Calculated properties

[strained cells' stresses (r²SCAN+U)] cadmium nickel oxide (Cd2NiO4) in P4_122, No. 91, temperature: 600, bands: hse06, carriers: holes, doping: 19: longitudinal elastic stiffness given to AMSET = 185 GPa
[an independent-particle absorption spectrum (r²SCAN+rVV10, shifted to HSE06's gap)] In2PTe in P-3m1: calculated blueshift of the optical absorption onset from the electronic band gap = 0.26 eV, birefringence Δn at 589 nm = 0.600, real refractive index (589 nm) = 3.83
[HSE06 hybrid DFT] Al7O23P5 in P1, No. 1: calculated band-gap energy = 6.62 eV
[r2SCAN meta-GGA] Pd2Be in R-3m: ΔE_f = -0.36 eV per atom
[Boltzmann equation in PET-MAD, on a structure that the potential relaxed and DFT didn't] strontium oxide (SrO) in Fm-3m, No. 225, temperature: 300, grain: 20: direction-averaged κ_L for 20 nm grains at room temperature from the phonon BTE with an MLIP = 4.25 W m-1 K-1
[r2SCAN meta-GGA] Y2Zr6O15 in Amm2: density ρ = 5.79 g/cm3, energy of cohesion = 7.43 eV per atom
[Boltzmann equation in PET-MAD, on a structure that the potential relaxed and DFT didn't] lithium zinc gallium arsenide (LiZnGa3As4) in P-4m2, No. 115, temperature: 300: directionally averaged lattice contribution to the thermal conductivity at room temperature (MLFF + BTE) = 12.83 W m-1 K-1, lattice thermal conductivity along the most conductive direction at room temperature from the Boltzmann transport equation with a machine-learned potential = 13.72 W m-1 K-1, MLIP-BTE phonon thermal conductivity at room temperature, minimised over all directions = 11.04 W m-1 K-1, κ_ph anisotropy ratio (max/min, 300 K, MLFF + BTE) = 1.24, MLIP-BTE average κ_lat at room temperature with no isotope scattering = 13.05 W m-1 K-1, avg. phonon linewidth/frequency (300 K, BTE, ML potential) = 0.87 %
[HSE06 hybrid DFT] mercury zinc arsenide (HgZnAs4) in P4_1, No. 76: calculated band-gap energy = 1.10 eV
[PBE0, of the electrons alone, at long wavelengths] hafnium oxide (HfO2) in Pnma, No. 62: optical birefringence = 0.259, refr. index = 1.895 [measured: HfO2 (phase not stated): refractive index = 1.95 (infrared)]
[r2SCAN meta-GGA] yttrium silicide (YSi2) in P6/mmm, No. 191: volume = 19.1 Å³/atom [measured: volume = 17.53 Å³/atom (diffraction)]
[r²SCAN+rVV10] Ti4Ge2N7 in R-3m, No. 166: calculated band-gap energy = 0.00 eV
[r²SCAN+rVV10] HgCu2SiTe2Se2 in C2, No. 5: density ρ = 6.44 g/cm3, decomposition energy (negative if stable) = 31 meV/atom, energy of cohesion = 3.25 eV per atom
[r2SCAN meta-GGA] MnPtGe in F-43m: width of the energy window where the principal components of Re ε differ in sign = 0.00 eV, C* = 16, CIELAB L* = 63, color coordinate a* = 3, b* component in CIE L*a*b* color space = -15, lowest of the three principal plasma energies = 5.99 eV
[r²SCAN, intrinsic part, bands filled at 300 K] Bi4Sn3Te4 in R-3m: r2SCAN SHC = 319 ħ/e S/cm, unconventional spin Hall conductivity (r²SCAN, spin polarisation along the spin flow) = 169 ħ/e S/cm
[r²SCAN+rVV10] mercury cadmium telluride (HgCd3Te4) in P-43m, No. 215: ΔE_f = -0.42 eV per atom
[r2SCAN meta-GGA] scandium cobalt hydride (ScCoH6) in R-3m, No. 166: ΔE_f = -0.25 eV per atom